Compound  Space group  System  Method  Remark  Result  measured
HfZr3O8  I-42m  +1.6% biaxial strain in the (110) plane  PBE  -  electron effective mass 1.00 m_e  -
BGaN2  Pmm2  -  GW (G0W0 from PBE)  -  calculated smallest direct gap 3.740 eV  -
Pt-Au compound PtAu  P4/mmm  ε_biax = +0.5% in the (110) plane  PBEsol  without LO-TO splitting  highest zone-center phonon 176 cm-1  -
CGe2Mn2Y  P4/mmm  ferromagnetic order  PBE  -  calculated band gap 0.00 eV  -
cubic double perovskite barium iron molybdate  -  uniaxially strained by +1.5% along [111], zero transverse strain  PBEsol  -  magnetic moment 0.40 μB/atom  unstrained Ba2FeMoO6 (Fm-3m): saturation moment per atom 0.37 μB (polycrystal, 8 K, SQUID magnetometry)
lutetium silver sulfide LuAgS2  I41/amd  biaxially strained by +1.6% in the (100) plane, cell otherwise fixed  PET-OMat-S (machine-learned potential)  -  energy relative to the unstrained cell 4.706 meV/atom; mean in-plane stress, positive in tension 2.087 GPa  -
CSi3  R3m  ε_biax = -1.2% in the (0001) plane  PBE  doubtful  energy relative to the unstrained cell 1.548 meV/atom  -
GeO8Sn3  P2  -  PBEsol  -  calculated band gap 1.24 eV  -
HfTiIr2Si4  Pm  +2% biaxial strain in the (001) plane  optB88-vdW  -  density of states within about 0.2 eV of the Fermi level 0.553 states/eV per atom  -
Lu2VCrO6  P4/mmm  -  SevenNet-0 (machine-learned potential)  -  volume 11.4 Å³/atom  -
TiNiGeSi  Pm  -  PBE  -  density of states within about 0.2 eV of the Fermi level 0.605 states/eV per atom  -
magnesium gallium vanadium phosphide Mg2GaVP4  I-4  biaxially strained by +2% in the (100) plane, cell otherwise fixed  r²SCAN  -  energy relative to the unstrained cell 7.942 meV/atom; mean in-plane stress, positive in tension 2.778 GPa  -
molybdenum tungsten telluride MoW3Te8  Imm2  ε_[001] = -0.75%, uniaxial  rev-vdW-DF2  -  lattice constant a 3.541 Å; lattice constant b 28.23 Å; lattice constant c 6.078 Å; density 9.119 g/cm³; mean distance to the nearest neighbour 2.730 Å; shortest distance from Te to its first shell of neighbours 2.728 Å  -
rocksalt cadmium telluride  Fm-3m  ε_biax = -3% in the (001) plane  PBEsol  -  density of states within about 0.2 eV of the Fermi level 0.385 states/eV per atom; mean Fermi velocity 6.394 10⁵ m/s; energy relative to the unstrained cell 19.38 meV/atom; mean in-plane stress, positive in tension -4.100 GPa  -
Cd2NF  R-3m  +1.5% uniaxial strain along [0001]  PBEsol  -  volume 14.2 Å³/atom  -
wurtzite GaP  P63mc  -  PET-OMat-S (machine-learned potential)  -  energy relative to the zinc blende structure 5.59 meV/atom  -
antiperovskite Ca3OPb  Pm-3m  ε_[110] = +1%, uniaxial  AM05  -  calculated band gap 0.00 eV  -
PtCo2Al6  P4/mmm  at 8 GPa  LAK  -  density of states within about 0.2 eV of the Fermi level 0.428 states/eV per atom  -
copper cadmium tin oxide Cu2CdSnO4  I4mm  under 15 GPa  rev-vdW-DF2  -  volume 11.1 Å³/atom  -
indium gallium aluminum oxide InGa2AlO6  Cm  ε_biax = +1.5% in the (100) plane  PBEsol  -  calculated smallest direct gap 2.000 eV  -
I6O18Rb2V  P-1  -  PBE+U  -  formation energy -1.22 eV/atom  -
cadmium zinc phosphide CdZnP4  F222  same cell size and shape as CdZnAs4  PET-OMat-S (machine-learned potential)  -  shear modulus (Hill average) 18.65 GPa; Young's modulus (Hill average) 41.73 GPa; Poisson's ratio (Hill average) 0.119; longitudinal speed of sound in a polycrystal 3.553 km/s; transverse speed of sound in a polycrystal 2.337 km/s; elastic Debye temperature 262.5 K  -
HgS2Se2SiZn  P-4  ε_biax = +1.5% in the (110) plane  PBEsol  -  volume 23.3 Å³/atom  -
TaMoSe2Te2  P3m1  -  optB88-vdW  -  volume 24.6 Å³/atom  -